Q: What does r²SCAN give for Pt₃V (Pm3̄m)?
A: The average linear thermal expansion coefficient at 300 K is 8.8 ×10⁻⁶ K⁻¹, the average linear CTE (300–1000 K) is 9.1 ×10⁻⁶ K⁻¹, the fully quasi-harmonic thermal expansion coefficient at 300 K is 9.3 ×10⁻⁶ K⁻¹, the Grüneisen parameter γ at 300 K is 2.37, the thermal pressure coefficient at 300 K is 6.5 MPa/K and the zero-point volume expansion is 0.28 % of volume.

Task: estimate the r²SCAN result for CaLu2O4 (Pnma).
Answer: average linear thermal expansion coefficient at 300 K 11.3 ×10⁻⁶ K⁻¹, fully quasi-harmonic thermal expansion coefficient at 300 K 11.7 ×10⁻⁶ K⁻¹, Grüneisen parameter γ at 300 K 1.59, thermal pressure coefficient at 300 K 4.1 MPa/K, zero-point volume expansion 0.71 % of volume and average atomic volume at 300 K 13.31 Å³/atom
In experiments on it, the volume is 13.29 Å³/atom (diffraction).

Q: What does r2SCAN+rVV10 give for hexagonal CdS?
A: The average linear thermal expansion coefficient at 300 K is 2.9 ×10⁻⁶ K⁻¹, the average linear CTE (300–1000 K) is 3.5 ×10⁻⁶ K⁻¹, the fully quasi-harmonic thermal expansion coefficient at 300 K is 3.0 ×10⁻⁶ K⁻¹, the Grüneisen parameter γ at 300 K is 0.35, the thermal pressure coefficient at 300 K is 0.54 MPa/K and the zero-point volume expansion is 0.41 % of volume.
Experimentally, it has a linear thermal expansion coefficient of 4 10⁻⁶/K (hexagonal, 300 K) and a Grüneisen parameter of 0.49 (298 K).

Q: What does r²SCAN give for Al₇N₈Y (Cm)?
A: The average linear thermal expansion coefficient at 300 K is 3.4 ×10⁻⁶ K⁻¹, the average linear CTE (300–1000 K) is 5.2 ×10⁻⁶ K⁻¹, the fully quasi-harmonic thermal expansion coefficient at 300 K is 3.5 ×10⁻⁶ K⁻¹, the Grüneisen parameter γ at 300 K is 0.81, the thermal pressure coefficient at 300 K is 1.9 MPa/K and the zero-point volume expansion is 0.78 % of volume.